According to r2SCAN+U+rVV10, without spin-orbit coupling, over all directions, barium hexafluorotitanate (space group R-3m) has an effective mass of electrons of 9.53 m_e.
At the strained cells' stresses (r2SCAN) level, GaAg2BSe4 (space group I-4) (temperature: 600, bands: hse06, carriers: holes, doping: 19) shows a longitudinal elastic constant c_l (input to AMSET) of 86 GPa.
According to r²SCAN, Hf5BN4 (space group Cmcm) has a total magnetic moment per atom of 0.00 μB/atom.
At the r²SCAN level, Al4SiC4 (space group P6_3mc) shows a lattice contribution to the thermal conductivity along a at room temperature (Boltzmann transport, r2SCAN functional) of 32.30 W/mK, a κ_lat,b (300 K, BTE, r2SCAN) of 32.30 W/mK, a phonon thermal conductivity along the c axis at room temperature from r2SCAN Boltzmann transport calculations of 20.23 W/mK, a r2SCAN BTE mean free path Λ_50 at 50% thermal conductivity accumulation at room temperature of 46.7 nm, a r2SCAN-BTE orientationally averaged lattice thermal conductivity at room temperature in the isotopically pure limit of 28.51 W/mK and a four-phonon (4ph) share of scattering among the phonons responsible for heat transport at room temperature from the Peierls–Boltzmann equation in r2SCAN of 3.3 %.
According to a photodiode's simulation (drift-diffusion, with HSE06's gap and AMSET on r2SCAN's bands), Hf3GeO8 (space group I-42m) has a quantum efficiency at a wavelength of 193 nm of 0.00 %.
When RbCd4As3 (R-3m) is measured, the volume is 26.70 Å³/atom (200 K, diffraction). At the r2SCAN+rVV10 level, RbCd4As3 (space group R-3m) shows an atomic volume of 26.7 Å³/atom.
At the r2SCAN+rVV10 level, Be2CuCa2P3 (space group P6_3/mmc) shows a total magnetic moment per atom of 0.00 μB/atom.
At the an independent-particle absorption spectrum (r2SCAN, shifted to HSE06's gap) level, In2Mg3Se6 (space group R3) shows a computed blueshift of the optical absorption onset from the electronic band gap of 0.37 eV, a birefringence at 589 nm of 0.019 and an index of refraction n for 589 nm light of 2.51.
When Ag3AsO4 (P-43n) is measured, the formation enthalpy is -634 kJ/mol (cubic, 298 K). According to r²SCAN, Ag3AsO4 (space group P-43n) has an enthalpy of formation of -0.75 eV atom⁻¹.
According to HSE06, Mg2HgZn2Se5 (space group I-4m2) has a total magnetic moment per atom of 0.00 μB/atom.
At the strained cells' levels (r2SCAN, without spin-orbit coupling) level, SrPo (space group Fm-3m) shows a conduction-band deformation potential of 3.1 eV.
According to HSE06, AgLiCl4 (space group C2/c) has a computed smallest direct gap of 1.73 eV.
According to r2SCAN+rVV10, a (001)-oriented Sb3Te2S2 surface (space group C2/m) (remark: perhaps lowered by a distortion) has a specific surface energy of 0.19 J m⁻².
At the r²SCAN level, orthorhombic perovskite RhSrO3 shows a lowest plasma energy ħω_p over all polarisations of 1.74 eV, a principal plasma energy ratio ħω_p,mid/ħω_p,max of 0.86, a fraction of incident solar radiation absorbed by a flat surface of 59 %, a visible light transmittance of a film 10 nm thick of 42 %, a −ε_1/ε_2 at 633 nm of 0.00 and a power reflection coefficient at 633 nm of 46 %.
According to phonons at Γ and the response to a field (r2SCAN+rVV10), kochkarite (Bi4PbTe7) (space group P-3m1) has a zero-frequency dielectric constant ε(0) given to AMSET of 82.5 and an effective polar optical phonon energy of 15 meV.
According to r2SCAN+rVV10, Sn2CuTe3 (space group R3m) (treated as non-magnetic) has an enthalpy of formation of -0.19 eV atom⁻¹.